{"compound": "tetragonal HfTaNb₂C₄", "space_group": "I4̄m2, #119", "method": "RPBE", "electronic density of states near the Fermi level (within about 0.2 eV) [states/eV per atom]": 0.302}
{"compound": "W3Ta", "space_group": "P42/mmc", "method": "EAM (force field)", "second-order elastic constant C44 [GPa]": 88.45, "Hill-averaged Poisson ratio": 0.300, "vL (polycrystal) [km s⁻¹]": 4.667, "shear sound speed (polycrystalline) [km s⁻¹]": 2.492, "Debye temperature from elastic wave velocities [K]": 321.9}
{"compound": "rhombohedral Sr₂AsBr", "space_group": "R3̄m, #166", "method": "GGA-PBEsol", "static dielectric constant": 13.1}
{"compound": "Ba3MgS4", "space_group": "Pm-3m", "method": "PET-OMAD-S (machine-learned potential)", "atomic volume [A^3/atom]": 29.3}
{"compound": "hexagonal VAl₂", "space_group": "P6/mmm, #191", "method": "GGA-PBEsol", "crystallographic density Dx [g cm⁻³]": 4.032, "nearest-neighbor distance averaged over all atoms [angstrom]": 2.553, "lattice parameter a [angstrom]": 4.340, "lattice constant c [angstrom]": 2.649, "mean Al-site bond distance (CN = 3) [angstrom]": 2.505}
{"compound": "Cu3InGa2O6", "space_group": "C2/m", "method": "GGA-PBEsol", "isotropic shear modulus μ (Hill approximation) [GPa]": 52.37, "Hill-averaged Young's modulus [GPa]": 141.2, "Γ-point frequency of the computational cell's topmost phonon branch [1/cm]": 690.4, "excess enthalpy over a mechanical mixture of R3̄m CuGaO₂ and R3̄m CuInO₂ [meV/atom]": 15.52, "Hill-averaged Poisson ratio": 0.348, "vL (polycrystal) [km s⁻¹]": 5.945}
{"compound": "FeAs2", "space_group": "Pnnm", "system": "at 5 GPa", "method": "GGA-PBEsol", "longest Fe–neighbour distance in the first coordination sphere [angstrom]": 2.334, "(V − V0)/V0 [%]": -2.890}
{"compound": "trigonal SrGaSiH", "space_group": "P3m1, #156", "method": "HSE06@PBE", "computed minimum direct band gap [eV]": 1.706}
{"compound": "trigonal ZrWSi", "space_group": "P3m1, #156", "method": "PET-OMat-S (machine-learned potential)", "lowest zone-centre optic mode frequency (negative when imaginary) [1/cm]": 132.7}
{"compound": "orthorhombic W₂PdB₂", "space_group": "Immm, #71", "method": "r²SCAN", "remark": "without LO-TO splitting", "highest-frequency Γ mode without LO–TO splitting [1/cm]": 811}
{"compound": "AlBNAs", "space_group": "R3m", "system": "+0.8% biaxial strain in the (10-10) plane", "method": "PBE0", "computed E_gap [eV]": 1.63}
{"compound": "cubic LiGa", "space_group": "Fd3̄m, #227", "system": "under biaxial strain of -3% in the (001) plane", "measured": "unstrained LiGa (Fd-3m): volume 14.54 Å³/atom (diffraction)", "method": "r²SCAN", "atomic volume [A^3/atom]": 14.1}
{"compound": "hcp Sc", "system": "pressurized to 2 GPa", "measured": "Sc (P63/mmc) at ambient pressure: volume 24.81 Å³/atom (diffraction)", "method": "DFT-LDA", "atomic volume [A^3/atom]": 21.9}
{"compound": "trigonal Al₃PAs₂", "space_group": "P3m1, #156", "system": "under biaxial strain of +2% in the (101̄0) plane", "method": "HSE06+D3(BJ)", "computed minimum direct band gap [eV]": 2.694}
{"compound": "YOs2Si2", "space_group": "I4/mmm", "method": "r²SCAN", "product of resistivity and electron mean free path along the c direction [10⁻¹⁶ Ω m²]": 9.346}
{"compound": "trigonal CaMg₂Bi₂", "space_group": "P3̄m1, #164", "measured": "hole mass 0.46 m_e (single crystal, density-of-states mass from room-temperature Seebeck and Hall data)", "method": "DFT-LDA", "harmonic mean of the directional hole effective masses [m0]": 0.114}
{"compound": "AlN", "method": "DFT-LDA", "effective mass of electrons [m0]": 0.33}
{"compound": "tetragonal HfTaNbC₃", "space_group": "I4mm, #107", "method": "PET-OMAD-S (machine-learned potential)", "bulk elastic modulus [GPa]": 269}
{"compound": "CsCl-type RuGa", "measured": "volume 13.64 Å³/atom (diffraction)", "method": "MACE-MPA-0 (machine-learned potential)", "atomic volume [A^3/atom]": 14.0}
{"compound": "YHg", "space_group": "Pm-3m", "measured": "volume 24.96 Å³/atom (diffraction)", "method": "GGA-PBEsol", "atomic volume [A^3/atom]": 24.7}
{"compound": "B2 RuAl", "space_group": "Pm3̄m, #221", "system": "under biaxial strain of -2.25% in the (111) plane", "measured": "unstrained RuAl (Pm-3m): volume 13.39 Å³/atom (diffraction)", "method": "GGA-PBE", "atomic volume [A^3/atom]": 13.2}
{"compound": "trigonal BeCdSSe", "space_group": "P3m1, #156", "system": "under biaxial strain of -3.6% in the (0001) plane", "method": "GGA-PBEsol", "energy difference ΔE with respect to the unstrained lattice [meV/atom]": 19.65, "mean in-plane normal stress in the tension-positive convention [GPa]": -4.345}
{"compound": "AlB2-type TiB2", "space_group": "P6/mmm", "method": "r²SCAN", "electronic density of states near the Fermi level (within about 0.2 eV) [states/eV per atom]": 0.124, "isotropically averaged Drude plasma energy [eV]": 3.718, "intraband plasma frequency ωp (E ∥ ab) [eV]": 3.823, "direction-averaged ρλ [10⁻¹⁶ Ω m²]": 22.77, "(ρλ)_ab [10⁻¹⁶ Ω m²]": 20.86, "product of resistivity and electron mean free path along the c direction [10⁻¹⁶ Ω m²]": 27.87}
{"compound": "antifluorite Mg₂Si", "system": "under biaxial strain of -0.5% in the (110) plane", "method": "PET-OMAD-S (machine-learned potential)", "energy difference ΔE with respect to the unstrained lattice [meV/atom]": 0.392, "mean in-plane normal stress in the tension-positive convention [GPa]": -0.600}